Simulation summary

Calculations on Cu2O2ScSe2Y in P4mm, no. 99 with DFT (PBEsol) yield a hole conductivity effective mass (directional harmonic mean) of 0.513 m₀, an isotropic shear modulus μ (Hill approximation) of 25.42 GPa, a Hill Young's modulus EH of 70.08 GPa, a C11 of 193.3 GPa and a C12 of 61.77 GPa.

With HISS, we obtain for NbWB2 in Pmc21 a theoretical band-gap energy of 0.00 eV.

Calculations on Hg2Pt3 in P-3m1, no. 164 with AM05 yield a density of states within about 0.2 eV of the Fermi energy of 0.676 states/eV per atom.

With DFT (PBEsol), we obtain for Al2Ga2N3P in Cmm2, no. 35 ((001)-plane biaxial strain: +1.5%, cell clamped out of plane) an elastic strain energy of 5.850 meV/atom and an average in-plane stress (tensile positive) of 4.777 GPa.

Calculations on ordered PbSnSeTe0.5S0.5 in Pmm2, no. 25 with HISS yield a volume of 29.2 Å³/atom.

With r2SCAN meta-GGA, we obtain for CaGeRh3Si in P-6m2, no. 187 a ρλ along the c-axis of 6.718 10⁻¹⁶ Ω m².

In experiments on Ba2O3Zn (C2/c), the volume is 17.36 Å³/atom (diffraction). Calculations on Ba2O3Zn in Pnma, no. 62 with r2SCAN+D3(BJ)-ATM yield a volume of 17.0 Å³/atom.

With HSE06 hybrid DFT, we obtain for AsNY2 in P4/mmm, no. 123 a volume of 19.9 Å³/atom.

Calculations on BGa3In2P6 in Pmm2, no. 25 (with the lattice vectors of In2Ga3BAs6) with HSE06 hybrid DFT yield a theoretical minimum direct band gap of 1.122 eV.

Calculations on AgBrF4Na4 in Cm, no. 8 with DFT (PBEsol) yield a me* of 0.51 m₀.

Calculations on Hf2InMo in P4/mmm, no. 123 with HSE06 hybrid DFT yield a lowest ω_opt(Γ) (< 0 if imaginary) of 86.13 cm⁻¹.

Calculations on Mn3Mo in Immm, no. 71 ((001)-plane biaxial strain: -2.4%, cell clamped out of plane) with optB86b-vdW yield a magnetization M of 0.71 μB/atom.

Calculations on ordered In0.75Ga0.25Se0.25S0.75 in Pm, no. 6 ((001)-plane biaxial strain: -3%, cell clamped out of plane) with HSE06 hybrid DFT yield a theoretical band-gap energy of 2.40 eV.

With MACE-MPA-0 (machine-learned potential), we obtain for Br6CaCdInNa in R3, no. 146 a C44 of 8.46 GPa, a highest Γ-point phonon frequency of the simulation cell of 171.4 cm⁻¹, an energy relative to the composition-weighted average of NaCa2InBr6 and NaCd2InBr6 in their R3 forms of 7.149 meV/atom, a νH of 0.340, an isotropic aggregate VP of 2.841 km s⁻¹ and a shear sound speed (polycrystalline) of 1.399 km s⁻¹.

Calculations on HfO4Sn in I-4m2, no. 119 with DFT (PBEsol) (remark: doubtful: two programs disagree under PBEsol) yield a c-axis κ_lat at room temperature of 10.45 W/mK.

Calculations on S2SeSn7Te4 in R3m, no. 160 with HSE06 hybrid DFT yield a theoretical minimum direct band gap of 0.391 eV.